Calculated properties

Crystal  Space group  Theory  Calculated bandgap energy [eV]  lab value
CsRbNa4O3  I4mm  HSE06  3.39  -
rhombohedral Be2(PO4)I  R-3  r2SCAN  2.94  -
HgCd2Cl6  R-3m  HSE06  3.83  -
trigonal MgICl  P-3m1  DD-RSH-CAM with spin-orbit coupling  4.77  -
tetragonal ThFe2GeSi  I4mm  r2SCAN  0.00  -
monoclinic lead(II) metavanadate  C2/m  HSE06  3.36  PbV2O6 (Pnma): band gap = 2.6 eV
hexagonal magnesium monoxide  P6_3/mmc  r2SCAN  4.96  MgO (magnesia, Fm-3m): band gap = 7.8 eV
orthorhombic potassium dihydrogen orthovanadate  P2_12_12_1  HSE06  5.31  -
monoclinic LiAuO2  C2/m  DD-r2SCANH with spin-orbit coupling  3.33  -
monoclinic BaLaI5  P2_1/m  r2SCAN+rVV10  2.49  -
defect chalcopyrite magnesium gallium selenide  -  DD-r2SCANH with spin-orbit coupling  3.42  band gap = 2.96 eV (defect chalcopyrite-like, tetragonal, powder, 300 K, UV-Vis-NIR diffuse reflectance)
tetragonal BiOI  P4/nmm  HSE06  2.32  band gap = 1.9 eV (tetragonal, powder, UV-vis diffuse reflectance)
trigonal CdZnSeS  P3m1  DD-RSH-CAM with spin-orbit coupling  2.79  Cd0.5Zn0.5S0.5Se0.5 (wurtzite, P63mc): band gap = 2.43 eV (film, 300 K, optical transmission)
rhombohedral potassium antimony hexafluoride  R-3  r2SCAN  6.18  -
BeSO4  I-4  r2SCAN+rVV10  7.86  -
cubic LiMg2In  Fm-3m  r2SCAN  0.00  -